First-principles data

- GaAlO3 (Cm), under biaxial strain of +3% in the (100) plane: BLYP+D3(BJ) computed band gap 3.0 eV; vs expt.: GaAlO3 (alloy, R-3c): band gap = 6.45 eV (film, XPS energy-loss onset)
- Fe3SSe2 (P-6m2), -2.4% uniaxial strain along [1-100]: DFT (PBE) mean transverse strain 0.191 %
- ordered W0.5Mo0.5O3 (P21): PET-OMat-S (machine-learned potential) volume 14 Å³/atom
- HfTiZr2O8 (I-42m): DFT (PBEsol) energy of formation -3.4 eV/atom
- SnSi4C5 (P3m1): GFN1-xTB (tight binding) volume 12 Å³/atom
- Cu2MgHfS4 (P-3m1): revPBE (remark: doubtful: it includes the strain energy of another functional's geometry) energy of formation -0.7 eV/atom
- Mg7Zr (Fm-3m): DFT (PBE) lowest optical phonon at the zone centre (negative if imaginary) 88.72 cm⁻¹
- Cd2AsCl (P3m1): DFT-LDA (remark: doubtful) shear modulus (Hill average) 9.74 GPa, Young's modulus (Hill average) 26.88 GPa, elastic constant C11 72.24 GPa, elastic constant C12 48.21 GPa, elastic constant C13 24.45 GPa, elastic constant C33 35.17 GPa
- beta-cristobalite silica (I-42d), at a pressure of 7.5 GPa: DFT (PBE) computed band gap 6.3 eV; vs expt.: SiO2 (quartz, P3121) at ambient pressure: band gap = 9.0 eV (approximate)
- CoBN2 (P-3m1), at a pressure of 8 GPa: rev-vdW-DF2 lattice constant a 2.570 Å, lattice constant c 12.04 Å, density 4.715 g/cm³, mean distance to the nearest neighbour 1.609 Å, mean distance from the Co site to its 3 nearest neighbours 1.735 Å
- Sn3SiC4 (P-43m), -0.5% biaxial strain in the (001) plane: DFT (PBE) mean electron mass 0.46 m_e
- Y6ScInN8 (C2/m): DFT (PBE) energy of formation -1.5 eV/atom
- berlinite (aluminum phosphate): HSE06@PBE computed smallest direct gap 7.829 eV
- Si3Ge2Sn (Imm2), under biaxial strain of -1.2% in the (001) plane: PET-OMAD-S (machine-learned potential) volume 23 Å³/atom
- RuCo (P3m1), under biaxial strain of -1% in the (0001) plane: revPBE net moment 0.6 μB/atom
- SnO2 (P63/mmc): revTPSS computed band gap 1.8 eV; vs expt.: SnO2 (P42/mnm): band gap = 3.7 eV (n-type)
- bismuth telluride (R-3m): PBEsol+D3(BJ) (remark: doubtful: the gap is so narrow that the bands may be crossed or inverted) computed band gap 0.1 eV; vs expt.: band gap = 0.13 eV (trigonal)
- cubic perovskite lanthanum aluminate: DFT (PBE) volume 11 Å³/atom; vs expt.: volume = 11.08 Å³/atom (diffraction)
- BaSc2SnO6 (P4/mmm): PET-OMat-S (machine-learned potential) (remark: without LO-TO splitting) top optical phonon 659 cm-1
- cristobalite-type BPO4 (I-4): r2SCAN meta-GGA lowest optical phonon at the zone centre (negative if imaginary) 238.3 cm⁻¹, mean electronic relative permittivity 2.529, long-wavelength refractive index (mean over directions) 1.590, birefringence (extraordinary less ordinary index) 0.007; vs expt.: electronic permittivity = 2.7 (tetragonal I-4, single crystal, in the basal plane, 300 K, FTIR reflectivity), refractive index = 1.597 (high-cristobalite type, at 589 nm, mean index), size of the birefringence = 0.0052 (at 1014 nm)
- InSc2GaN4 (I-4m2): rSCAN volume 11 Å³/atom
- Sr2NbTiO6 (P4/mmm): MACE-MPA-0 (machine-learned potential) elastic constant C44 76.35 GPa
- CaZnAsI (R3m): DFT (PBE) computed smallest direct gap 1.082 eV
- lead sesquioxide (P21/c), ε_[100] = +3.6%, uniaxial: PET-MAD-S 1.6 (machine-learned potential) volume 16 Å³/atom; vs expt.: unstrained Pb2O3 (P21/c): volume = 15.28 Å³/atom (diffraction)